gold niobium telluride (Au3NbTe4) [P-43m, #215] by an optimally tuned hybrid (PBE-based) → SR exact-exchange weight from optimal tuning 21.7 %, spread of the Wannier function used for tuning 3.41 Å²
cesium lead chloride (CsPbCl3) [I4/mcm, #140] by HSE06 hybrid DFT → calculated band gap Eg 2.9 eV
Ac2ZnNiO5 [Ima2] by r2SCAN+U → max. atomic moment 1.63 μ_B, magnetization 0.00 T, energy change from FM to the most stable non-FM ordering -109 meV per magnetic atom
sodium iron oxide (Na2FeO3) [C2/m, #12] by r2SCAN+U → formation enthalpy -1.6 eV/atom
La3FeO5 [Cm] by r2SCAN+U → atomic volume 18 Å3/atom
intermetallic Fe7Pd2Ga [Cmmm, #65] by a learned potential, on a structure that the potential relaxed and DFT didn't → volume after relaxation with a machine-learning interatomic potential instead of DFT 12.66 Å3/atom, E_f (MLIP energy and geometry, not DFT-relaxed) -0.062 eV/atom, MLIP energy above competing phases (MLIP-relaxed structure, no DFT relaxation) 155 meV/atom
intermetallic CeNi2Zn [R-3m, #166] by r2SCAN meta-GGA → calculated density 8.74 g/cm^3, E_coh 4.02 eV/atom, electronic density of states at the Fermi level N(EF) 0.88 per eV per atom
NbSe2Cl2 [C2/m] by r2SCAN+rVV10 → atomic volume 23 Å3/atom [expt.: NbSe2Cl2 (P-1): volume = 23.68 Å³/atom (diffraction)]
radium strontium tungsten oxide (Ra2SrWO6) [I4/m, #87] by r2SCAN meta-GGA → atomic volume 16 Å3/atom
cesium nickel aluminum oxide (Cs4NiAl3O8) [P-4, #81] by r2SCAN meta-GGA → calculated density 4.86 g/cm^3, E_coh 4.91 eV/atom
thallium scandium oxide (Tl5ScO4) [C2/c, #15] by r2SCAN+rVV10 → calculated band gap Eg 1.3 eV
Rb2NiScF6 [I4/mmm] by r2SCAN+U (remark: the magnetic order is undecided) → magnetization M 0.0 μ_B/atom
potassium thallium sulfide (K3TlS2) [Pn-3m, #224] by r2SCAN meta-GGA → magnetization M 0.0 μ_B/atom
gamma-Nb4N3 by r2SCAN meta-GGA → G 155.6 GPa, Young's modulus 398 GPa
Na4Ni5O10 [C2/m] by r2SCAN+U → calculated band gap Eg 0.5 eV
lithium europium beryllium germanide (Li2EuBe2Ge2) [P63/mmc, #194] by r2SCAN+rVV10 (remark: the magnetic order is undecided) → magnetization M 0.0 μ_B/atom
WRe3Co2B3 [Amm2] by r2SCAN meta-GGA → calculated density 15.52 g/cm^3, energy relative to competing phases 191 meV/atom, E_coh 6.62 eV/atom, electronic density of states at the Fermi level N(EF) 0.69 per eV per atom
intermetallic GdMg [P4/mmm, #123] by r2SCAN+rVV10 → G 25 GPa, Young's modulus 63 GPa
rhombohedral Ba2BiTaO6, compare: mixture by DFT (PBE) → PBE-optimized volume 16.12 Å3/atom, PBE formation energy -2.534 eV/atom
cobalt tin sulfide (Co3Sn2S2) [R-3m, #166] by r2SCAN meta-GGA → atomic volume 15 Å3/atom [expt.: volume = 15.54 Å³/atom (diffraction)]
LaYCoAlO6 [Pc, #7] by r2SCAN+U → magnetization M 0.0 μ_B/atom
melilite-type Sr2MgGe2O7 by r2SCAN meta-GGA → calculated band gap Eg 4.4 eV
BrF2 [P1, #1] by r2SCAN+rVV10 → calculated density 3.72 g/cm^3, E_coh 1.89 eV/atom
HfW2O8 [P2/c] by r2SCANh → atomic volume 13 Å3/atom
Lu2BiOF7 [P1, #1] by HSE06 hybrid DFT → magnetization M 0.0 μ_B/atom
barium magnesium cadmium antimonide (Ba3Mg4Cd2Sb6) [P-3m1, #164] by DFT (PBE) → magnetization M 0.0 μ_B/atom
EuCN2 [Pnma] by r2SCAN meta-GGA → formation enthalpy -0.9 eV/atom
Na3SbO4 [P2/c, #13] by HSE06 hybrid DFT → calculated band gap Eg 4.2 eV
MgMnSi2O6 [C2, #5] by r2SCAN+U → atomic volume 11 Å3/atom
Cs2KFeF6 double perovskite, double counting: following, kelvin: 600 by PBEsol+DMFT at 600 K, paramagnetic → largest persistent on-site moment along one axis in the paramagnetic DMFT solution 4.8 μ_B, maximum instantaneous local moment along a single axis (DMFT) 4.81 μ_B
CoSbO4 [Cmmm, #65] by r2SCAN+U → formation enthalpy -1.4 eV/atom
scandium silicide (Sc2Si3) [Pmma, #51], non-spin-polarized by r2SCAN meta-GGA → formation enthalpy -0.6 eV/atom